Computed values

Formula & Space group & System & Theory & Remark & Result & experiment \\
\hline
HfS2 & - & sheet & GGA-PBE & - & mean distance to the nearest neighbour 2.552 Å; height between the outermost atoms 2.890 Å; lattice constant a 3.643 Å; mean distance from the Hf site to its 6 nearest neighbours 2.552 Å & - \\
YGaN2 & P-3m1 & - & GGA-PBEsol & without LO-TO splitting & highest zone-center phonon frequency 618 cm⁻¹ & - \\
aluminium antimonide & Pmmn & +0.8% isotropic strain within the (100) plane & GGA-PBEsol & - & volume 23.4 Å³ per atom & unstrained AlSb (F-43m): volume 28.86 Å³/atom (diffraction) \\
CoMgTi4O8 & F-43m & - & PET-OMat-S (machine-learned potential) & - & shear modulus (Hill average) 60.14 GPa; Young's modulus (Hill average) 158.5 GPa; elastic constant C11 211.3 GPa; elastic constant C12 112.0 GPa; elastic constant C44 68.33 GPa; Poisson's ratio (Hill average) 0.318 & - \\